Computed values

Within GGA-PBEsol, ScGaN2(11-20) surface in P3m1 (8.4 Å thin film) is found to have an E_surf of 1.5 J/m^2. The (100) surface of In5P2Sb3 in Imm2 (6.6 Å film) was studied in r²SCAN, where its ionisation energy equals 5.0 eV. Within HSEsol, Al4PAs2Sb(11-20) surface in R3m (4.1 Å thin film) is found to have an E_vac − E_CBM of 3.6 eV. Within WC, the (100) surface of WAs2 in C2/m (12.0 Å film) (remark: doubtful: it includes the strain energy of another functional's geometry) is found to have an E_surf of 1.4 J/m^2. Within PBE+rVV10L, a 2D slab of Zn2PBr in R3m (4L) is found to have a work function φ of 4.2 eV. A 2D slab of CuCl in P4_2/ncm (1-layer slab) was studied in LDA, where its computed E_g equals 2.5 eV. When bulk CuCl (F-43m) is measured, the band gap is 3.4 eV (0 K). Within PET-OMat-S (machine-learned potential), Cu6GaSn in P-6m2 is found to have an E_form of 0.0 eV per atom. Within PW91, a neutral F vacancy in SrBaF4 in P4/mmm (24-atom cell) is found to have a computed maximum gap around the Fermi energy of 5.559 eV and a computed HOMO-LUMO energy gap ΔE_HL of 0.000 eV. In2Al3P2As3(11-20) surface in R3m (4.0 Å thin film) was studied in PET-OMAD-S (machine-learned potential), where its E_surf equals 0.6 J/m^2. Within HSE06@PBE, the point defect Vac_Se^{0} (site 3 of 6) in HgZn5Se6 in Pm (24-atom supercell) is found to have a computed maximum gap around the Fermi energy of 1.550 eV and a computed HOMO-LUMO energy gap ΔE_HL of 1.550 eV. The point defect S_Se^{0} (site 3 of 6) in W3MoS2Se6 in P3m1 (36-atom supercell) was studied in PBE+D3(BJ), where its computed maximum gap around the Fermi energy equals 0.544 eV and its computed HOMO-LUMO energy gap ΔE_HL equals 0.544 eV. The point defect Vac_La^{0} in LaPdGa3 in I-4m2 (25-atom supercell) was studied in GGA-PBE, where its electronic density of states near the Fermi level (within about 0.4 eV) equals 0.458 states/eV per atom. polar orthorhombic ZrO2(100) surface (7.9 Å thin film) was studied in LDA, where its E_vac − E_CBM equals 4.1 eV. As measured, ZrO2 (phase not stated) has an electron affinity of 2.5 eV. InGaSeTe in C2 was studied in MACE-MPA-0 (machine-learned potential), where its wavenumber of the lowest-lying optical phonon at the Brillouin zone centre (negative if imaginary) equals 24.65 1/cm. In2Si2O7 in C2/m was studied in GGA-PBE, where its shortest nearest-neighbor distance equals 1.625 angstrom. HfSiSe(100) surface in P4/nmm (7.1 Å thin film) was studied in GGA-PBE, where its ionisation energy equals 4.9 eV. Within SevenNet-l3i5 (machine-learned potential), a neutral N interstitial in Au in Fm-3m (27-atom cell, from the pure elements) is found to have a defect formation enthalpy ΔH_f of 3.6 eV. Within GGA-PBE, the point defect Sb_Ga^{0} (7-fold site) in AuGa8Sb in C2 (30-atom supercell) is found to have a mean outward NN displacement Δr around the defect of 0.150 angstrom and a maximum atomic displacement in the host lattice of 0.409 angstrom. wurtzite CdSe(10-10) surface (15.2 Å thin film) was studied in HSE06@PBE, where its ionisation energy equals 6.3 eV. In experiments on CdSe (wurtzite, P63mc), the ionisation energy is 6.62 eV (photothreshold). A 2D slab of 3R-ZrCl2 (1-layer slab) was studied in LDA, where its E_vac − E_CBM equals 3.2 eV. CoCu(11-20) surface in P-6m2 (3.7 Å thin film) was studied in GGA-PBEsol (remark: doubtful), where its DOS spin polarization near E_F equals -62.98 %. Within GGA-PBEsol, TiO2(001) surface in Pnma (9.0 Å thin film) is found to have an ionisation energy of 6.7 eV. When TiO2 (P42/mnm) is measured, the ionisation energy is 7.36 eV (single crystal, (001) face, photoelectron spectroscopy). The (11-20) surface of Pb2SnS2Se in P3m1 (4.3 Å film) was studied in HSE06@PBE, where its computed E_g equals 2.0 eV. Within GGA-PBE, Li4Cl3Br(11-20) surface in R-3m (5.6 Å thin film) is found to have a mean NN distance of 2.499 angstrom, a distance between the top and bottom atomic planes of the slab of 4.003 angstrom and a shortest nearest-neighbor distance of 2.419 angstrom.